Calculated properties

* HfSiC₂ in R3m: DFT (PBE) mean atomic volume 13 Å3/atom
* Ta₃NbCr₈ in P3m1: DFT (PBEsol) mean atomic volume 13 Å3/atom
* TiTaC2 in R-3m: DFT (PBEsol) mean atomic volume 10 Å3/atom
* ε-TiH₂: DFT (PBEsol) mean atomic volume 7 Å3/atom; vs measured: volume = 7.25 Å³/atom (diffraction)
* YFe2Si2 in I4/mmm: DFT (PBEsol) mean atomic volume 14 Å3/atom
* C14 ZrOs₂: MACE-MPA-0 (machine-learned potential) mean atomic volume 17 Å3/atom; vs measured: volume = 16.57 Å³/atom (diffraction)
* WNi in P4/mmm: DFT (PBEsol) mean atomic volume 13 Å3/atom
* Si₂GeSn in R3m: PET-MAD-S 1.6 (machine-learned potential) mean atomic volume 24 Å3/atom
* antifluorite Na₂Se: DFT (PBE) mean atomic volume 27 Å3/atom; vs measured: volume = 26.31 Å³/atom (diffraction)
* zincblende BN: DFT (PBE) mean atomic volume 6 Å3/atom; vs measured: volume = 5.91 Å³/atom (diffraction)
* CuPt-ordered In2AsSb in R3m: PET-MAD-S 1.6 (machine-learned potential) mean atomic volume 32 Å3/atom
* cubic ZnTe: bond-order (force field) mean atomic volume 27 Å3/atom; vs measured: volume = 28.22 Å³/atom (diffraction)
* TiW in Cmmm: DFT (PBEsol) mean atomic volume 16 Å3/atom
* HfTiGe₂O₈ in Immm: PET-MAD-S 1.6 (machine-learned potential) mean atomic volume 10 Å3/atom
* InAlS₃ in Cm: PBE+D3(BJ) mean atomic volume 21 Å3/atom
* Ca₂SeTe in R3m: DFT (PBEsol) mean atomic volume 38 Å3/atom
* ScAg2 in I4/mmm: DFT (PBE) mean atomic volume 19 Å3/atom
* GeSiN₂O in Cm: DFT (PBE) mean atomic volume 13 Å3/atom
* AlInGa₂O₆ in Cm: SevenNet-l3i5 (machine-learned potential) mean atomic volume 11 Å3/atom
* Nb₂VSn in Ama2: PET-OMat-S (machine-learned potential) mean atomic volume 18 Å3/atom
* NaTaSO2 in P4/mmm: SevenNet-l3i5 (machine-learned potential) mean atomic volume 16 Å3/atom
* Zn₃STe₂ in F222: DFT (PBE) mean atomic volume 26 Å3/atom
* GeSi2N4 in P21/m: MACE-MPA-0 (machine-learned potential) mean atomic volume 11 Å3/atom
* In₅P₂As₃ in Imm2: DFT (PBEsol) mean atomic volume 27 Å3/atom